Simulation summary

Within r²SCAN and r²SCAN+rVV10, monoclinic InTeI [P2_1/c, No. 14] is found to have an electronic permittivity of 6.27, an ionic permittivity of 4.09, a refractive index of 2.50, a birefringence of 0.414, a reflectance below the gap of 0.184 and an electronic polarisability of 17.8 Å³ per formula unit. 1T-PtS2 was studied in HSE06, where its electronic permittivity equals 12.9, its refractive index equals 3.59, its birefringence equals 1.139, its reflectance below the gap equals 0.319 and its electronic polarisability equals 10.7 Å³ per formula unit. Within HSE06, monoclinic CaGaF5 [C2/c, No. 15] is found to have an electronic permittivity of 2.00, a refractive index of 1.41, a birefringence of 0.004, a reflectance below the gap of 0.029 and an electronic polarisability of 5.82 Å³ per formula unit. tetragonal C14H24FeKN8 [I4/m, No. 87] was studied in r²SCAN+rVV10 and HSE06, where its electronic permittivity equals 2.49, its ionic permittivity equals 1.62, its refractive index equals 1.58, its birefringence equals 0.004, its reflectance below the gap equals 0.050 and its electronic polarisability equals 35.5 Å³ per formula unit. Within HSE06, tetragonal AgAlSiSe4 [I-4, No. 82] is found to have an electronic permittivity of 6.10, a refractive index of 2.47, a birefringence of 0.035, a reflectance below the gap of 0.180 and an electronic polarisability of 25.5 Å³ per formula unit. monoclinic Ca2Si5N8 [Cc, No. 9] was studied in r2SCAN, where its electronic permittivity equals 4.06, its ionic permittivity equals 6.77, its refractive index equals 2.01, its birefringence equals 0.024, its reflectance below the gap equals 0.113 and its electronic polarisability equals 21.7 Å³ per formula unit. Within HSE06, monoclinic HfSn2F8 [C2/m, No. 12] is found to have an electronic permittivity of 2.67, a refractive index of 1.64, a birefringence of 0.048, a reflectance below the gap of 0.058 and an electronic polarisability of 15.7 Å³ per formula unit. beta-Zn2V2O7 [C2/m] was studied in r2SCAN, where its electronic permittivity equals 4.85, its ionic permittivity equals 36.7, its refractive index equals 2.20, its birefringence equals 0.086, its reflectance below the gap equals 0.141 and its electronic polarisability equals 17.9 Å³ per formula unit. BaInAsO [Pmc21] was studied in r²SCAN and r²SCAN+rVV10, where its electronic permittivity equals 6.28, its ionic permittivity equals 4.81, its refractive index equals 2.51, its birefringence equals 0.498, its reflectance below the gap equals 0.184 and its electronic polarisability equals 16.9 Å³ per formula unit. Within HSE06, cubic K2B12H12 [Fm-3, No. 202] is found to have an electronic permittivity of 2.53, a refractive index of 1.59, a birefringence of 0.000, a reflectance below the gap of 0.052 and an electronic polarisability of 23.7 Å³ per formula unit. Sr2Sc2O5 [P4/mmm] was studied in HSE06, where its electronic permittivity equals 3.69, its refractive index equals 1.92, its birefringence equals 0.034, its reflectance below the gap equals 0.099 and its electronic polarisability equals 14.7 Å³ per formula unit. Within r²SCAN+U and HSE06, Ag2Mn3V3O12 [C2/c] is found to have an electronic permittivity of 5.05, an ionic permittivity of 7.51, a refractive index of 2.25, a birefringence of 0.146, a reflectance below the gap of 0.148 and an electronic polarisability of 33.9 Å³ per formula unit. rhombohedral AlNb3(PO4)6 [R3, No. 146] was studied in HSE06, where its electronic permittivity equals 3.04, its refractive index equals 1.74, its birefringence equals 0.034, its reflectance below the gap equals 0.074 and its electronic polarisability equals 45.5 Å³ per formula unit. monoclinic CsNbO3 [P2_1/c, No. 14] was studied in HSE06, where its electronic permittivity equals 3.25, its refractive index equals 1.80, its birefringence equals 0.118, its reflectance below the gap equals 0.082 and its electronic polarisability equals 9.72 Å³ per formula unit. orthorhombic K3NO4 [Pnma, No. 62] was studied in HSE06, where its electronic permittivity equals 2.37, its refractive index equals 1.54, its birefringence equals 0.006, its reflectance below the gap equals 0.045 and its electronic polarisability equals 9.15 Å³ per formula unit. hexagonal WSe2 [P-6m2, No. 187] was studied in HSE06, where its electronic permittivity equals 10.8, its refractive index equals 3.28, its birefringence equals 1.370, its reflectance below the gap equals 0.284 and its electronic polarisability equals 11.7 Å³ per formula unit. Measurements on WSe2 (P63/mmc) find a refractive index of 4.5. Measurements on WSe2 (layered, uniaxial, P63/mmc) find a size of the birefringence of 1.34 (at 1550 nm, optically negative, spectroscopic ellipsometry). Within r2SCAN, orthorhombic Na2Cd(PO4)F [Pnma, No. 62] is found to have an electronic permittivity of 2.58, an ionic permittivity of 4.04, a refractive index of 1.61, a birefringence of 0.048, a reflectance below the gap of 0.054 and an electronic polarisability of 9.26 Å³ per formula unit. Within HSE06, half-Heusler TaFeSb [F-43m, No. 216] is found to have an electronic permittivity of 17.7, a refractive index of 4.21, a birefringence of 0.000, a reflectance below the gap of 0.379 and an electronic polarisability of 10.5 Å³ per formula unit. Within HSE06, BaCaTe2 [R-3m] is found to have an electronic permittivity of 5.62, a refractive index of 2.37, a birefringence of 0.021, a reflectance below the gap of 0.165 and an electronic polarisability of 21.6 Å³ per formula unit. ZnRu2O6 [P321] was studied in HSE06, where its electronic permittivity equals 13.2, its refractive index equals 3.64, its birefringence equals 0.396, its reflectance below the gap equals 0.323 and its electronic polarisability equals 17.6 Å³ per formula unit. orthorhombic Cu2SiS3 [Cmc2_1, No. 36] was studied in HSE06, where its electronic permittivity equals 6.65, its refractive index equals 2.58, its birefringence equals 0.096, its reflectance below the gap equals 0.195 and its electronic polarisability equals 16.3 Å³ per formula unit. Within HSE06, BaPr2ZnO5 [I4/mcm] is found to have an electronic permittivity of 4.17, a refractive index of 2.04, a birefringence of 0.023, a reflectance below the gap of 0.117 and an electronic polarisability of 16.6 Å³ per formula unit. Within r2SCAN, Ba2CrN3 [P-1] is found to have an electronic permittivity of 6.80, an ionic permittivity of 12.7, a refractive index of 2.61, a birefringence of 0.348, a reflectance below the gap of 0.199 and an electronic polarisability of 17.0 Å³ per formula unit. Within r²SCAN+U+rVV10 and HSE06, triclinic AgCoF6 [P-1, No. 2] is found to have an electronic permittivity of 3.40, an ionic permittivity of 3.61, a refractive index of 1.84, a birefringence of 0.355, a reflectance below the gap of 0.088 and an electronic polarisability of 10.6 Å³ per formula unit. Within r²SCAN+U and HSE06, monoclinic Cs2U3(HPO3)4(PO4)2 [C2/m, No. 12] (remark: has imaginary modes) is found to have an electronic permittivity of 2.73, a refractive index of 1.65, a birefringence of 0.081, a reflectance below the gap of 0.060, an electronic polarisability of 48.1 Å³ per formula unit and a highest polar longitudinal frequency of 2472 cm-1. MgHgS2 [I-42d] was studied in r2SCAN, where its electronic permittivity equals 5.51, its ionic permittivity equals 6.36, its refractive index equals 2.35, its birefringence equals 0.017, its reflectance below the gap equals 0.162 and its electronic polarisability equals 13.9 Å³ per formula unit. Within r²SCAN and r²SCAN+rVV10, KSmTe2 [R-3m] is found to have an electronic permittivity of 6.09, an ionic permittivity of 6.45, a refractive index of 2.47, a birefringence of 0.419, a reflectance below the gap of 0.179 and an electronic polarisability of 21.6 Å³ per formula unit. AgCuGaF6 [C2/c] was studied in r²SCAN and HSE06, where its electronic permittivity equals 2.28, its ionic permittivity equals 4.21, its refractive index equals 1.51, its birefringence equals 0.055, its reflectance below the gap equals 0.041 and its electronic polarisability equals 8.75 Å³ per formula unit. Within HSE06, BaCuSeF [P4/nmm] is found to have an electronic permittivity of 5.03, a refractive index of 2.24, a birefringence of 0.334, a reflectance below the gap of 0.147 and an electronic polarisability of 11.2 Å³ per formula unit. orthorhombic CuCrGeS4 [Imma, No. 74] was studied in HSE06, where its electronic permittivity equals 9.19, its refractive index equals 3.03, its birefringence equals 0.061, its reflectance below the gap equals 0.254 and its electronic polarisability equals 21.4 Å³ per formula unit. hexagonal CsMgPO4·6H2O [P6_3mc, No. 186] was studied in r²SCAN and r²SCAN+rVV10 (remark: has imaginary modes), where its electronic permittivity equals 2.30, its ionic permittivity equals 4.49, its refractive index equals 1.52, its birefringence equals 0.011, its reflectance below the gap equals 0.042 and its electronic polarisability equals 17.4 Å³ per formula unit. ZrRhSb [F-43m] was studied in HSE06, where its electronic permittivity equals 14.2, its refractive index equals 3.77, its birefringence equals 0.000, its reflectance below the gap equals 0.337 and its electronic polarisability equals 12.1 Å³ per formula unit.